Calculated properties

| formula | symmetry | system | theory | remark | result | experiment |
|---|---|---|---|---|---|---|
| MgCuOF2 | P1, triclinic | - | r2SCAN | - | volume 11 Å3/atom | - |
| Ir2YBa4LiO12 | R-3m, rhombohedral | - | r2SCAN | - | volume 14 Å3/atom | - |
| HoMnB4 | Pbam | - | r2SCAN | - | G-modulus 200 GPa; Young modulus 446 GPa | - |
| Ca5Ni9 | R3m | - | r2SCAN | - | G-modulus 37 GPa; Young modulus 97 GPa | - |
| B3AsP2 | Imm2, orthorhombic | (112) surface | r²SCAN+rVV10 | may be polar | surface energy 2.3 J/m² | - |
| CuIn4O3(OH)9 | P1 | (1-10) surface | r²SCAN+rVV10 | - | surface energy 0.9 J/m² | - |
| Hg3Bi2P4 | F222 | - | r²SCAN+rVV10 | - | volume 26 Å3/atom | - |
| Cs-Ag-Zn-Bi compound Cs2Ag2ZnBi2 | C2/m, monoclinic | - | r2SCAN | - | formation energy from the elements -0.2 eV per atom | - |
| Fe-Pd compound FePd | I41/amd, tetragonal | (213) surface | r2SCAN | - | work function Φ 4.4 eV | - |
| ZrFe3Co8Al4 | P4/mmm | - | r2SCAN | - | formation energy from the elements -0.4 eV per atom | - |
| Ca2Ge2O8 | P-1, triclinic | - | r2SCAN | - | energy relative to the most stable decomposition products 68 meV/atom | - |
| NaPb3PmO5 | Pmna | - | r2SCAN | - | ρ_calc 7.84 g/cm3; energy relative to the most stable decomposition products 37 meV/atom | - |
| GaSnSb | P63mc | - | r²SCAN+rVV10 | - | formation energy from the elements -0.1 eV per atom | - |
| NiS2C2N2 | C2/m, monoclinic | - | G0W0@HSE06 | - | minimum spin-conserving direct band gap (HSE06+G0W0) 4.20 eV; splitting between majority- and minority-spin conduction band edges in HSE06-based G0W0 0.00 eV; HSE06+G0W0 band gap 3.98 eV; VBM spin splitting (G0W0, HSE06 starting point) 0.00 eV | band gap = 2.5 eV (powder, diffuse reflectance) |
| yttrium iron cobalt silicide Y2Fe3CoSi4 | P4/nmm, tetragonal | (106) surface | r2SCAN | - | surface energy 1.6 J/m² | - |
| AlBe4O4N | R-3m, rhombohedral | temperature: 2400 | PET-MAD, by classical dynamics at 300 K | - | linear expansion coefficient α at 300 K from uMLIP molecular dynamics 11.3 ×10⁻⁶ K⁻¹ | - |